DFT results

ZrSiC2 (P3m1, No. 156), P3m1 ordering, 38% unlike pairs
functional: HSE06
remark: doubtful: it includes the strain energy of another functional's geometry
energy relative to the P63mc order: -14.03 meV/atom

InGaSeTe (P4/mmm, No. 123)
functional: RPBE
theoretical band gap: 0.00 eV

δ′-dititanium nitride (I41/amd, No. 141), biaxially strained by -1.5% in the (001) plane
functional: PET-OMat-S (machine-learned potential)
volume: 12.5 Å³ per atom
experimental value: unstrained Ti2N (I41/amd): volume 12.58 Å³/atom (diffraction)

WP2 (C2/m)
functional: vdW-DF-C09
density of states within about 0.2 eV of the Fermi level: 0.264 states/eV per atom